{"formula": "BeCoSi", "sg": "Fdd2", "xc": "r2SCAN", "magnetic moment [μB per atom]": 0.00}
{"formula": "CrNbVO6", "sg": "Cm", "xc": "r2SCAN", "magnetic moment [μB per atom]": 0.44}
{"formula": "BiFeO3 (bismuth iron oxide)", "sg": "P213", "xc": "PBE+U", "magnetic moment [μB per atom]": 0.00, "expt.": "BiFeO3 (perovskite): saturation moment per atom = 0.01 μB (in a saturating field, 5 K, weak ferromagnetism of canted antiferromagnet, epitaxial film, SQUID magnetometry)"}
{"formula": "NaSe (disodium diselenide)", "sg": "P-62m", "xc": "r2SCAN", "magnetic moment [μB per atom]": 0.00}
{"formula": "MoLiO2", "sg": "C2/c", "xc": "r2SCAN", "magnetic moment [μB per atom]": 0.00}
{"formula": "Cd3CuRbS4", "sg": "R3m", "xc": "r2SCAN", "magnetic moment [μB per atom]": 0.00}
{"formula": "SrBiMn2O6", "sg": "P21/m", "xc": "r2SCAN+U", "magnetic moment [μB per atom]": 0.70}
{"formula": "Re2CoBa4O12", "sg": "R-3m", "xc": "r2SCAN+U", "remark": "the magnetic order is undecided", "magnetic moment [μB per atom]": 0.16, "expt.": "saturation moment per atom = 0.08421 μB (powder, 1.8 K, SQUID saturation magnetization)"}
{"formula": "NaSr2MnH6", "sg": "Fm-3m", "xc": "r2SCAN", "magnetic moment [μB per atom]": 0.00}
{"formula": "CaSiP", "sg": "Pnma", "xc": "LAK", "magnetic moment [μB per atom]": 0.00}
{"formula": "MgNa2SiO4", "sg": "Pc", "xc": "r2SCAN", "magnetic moment [μB per atom]": 0.00}
{"formula": "In2TiBr6", "sg": "Fm-3m", "xc": "HSEsol", "magnetic moment [μB per atom]": 0.00}
{"formula": "V2NaSe2F", "sg": "I4mm", "xc": "r2SCAN", "magnetic moment [μB per atom]": 0.00}
{"formula": "SnPd2AgSe4", "sg": "R-3m", "xc": "r2SCAN", "magnetic moment [μB per atom]": 0.00}
{"formula": "PdGeS", "sg": "Cc", "xc": "r2SCAN+rVV10", "magnetic moment [μB per atom]": 0.00}
{"formula": "TbCsSiS4", "sg": "P212121", "xc": "r2SCAN+rVV10", "remark": "4f moments left out", "magnetic moment [μB per atom]": 0.00}
{"formula": "ZnCa", "sg": "Cmcm", "xc": "r2SCAN", "magnetic moment [μB per atom]": 0.00}
{"formula": "KMgP", "sg": "P-6m2", "xc": "r2SCAN", "magnetic moment [μB per atom]": 0.00}
{"formula": "ThBaSe3", "sg": "Pnma", "xc": "r2SCAN", "magnetic moment [μB per atom]": 0.00}
{"formula": "OsMgSi", "sg": "Fdd2", "xc": "r2SCAN", "magnetic moment [μB per atom]": 0.00}
{"formula": "Cu3LiO2", "sg": "Ibam", "xc": "r2SCAN", "magnetic moment [μB per atom]": 0.00}
{"formula": "K2Mo2O5(C2O4)2·2H2O", "sg": "P21/c", "xc": "r2SCAN+U+rVV10", "magnetic moment [μB per atom]": 0.00}
{"formula": "RhZnF6", "sg": "R-3", "xc": "r2SCAN", "remark": "the magnetic order is undecided", "magnetic moment [μB per atom]": 0.12}
{"formula": "TcVCsO5", "sg": "P21/m", "xc": "r2SCAN+U", "magnetic moment [μB per atom]": 0.00}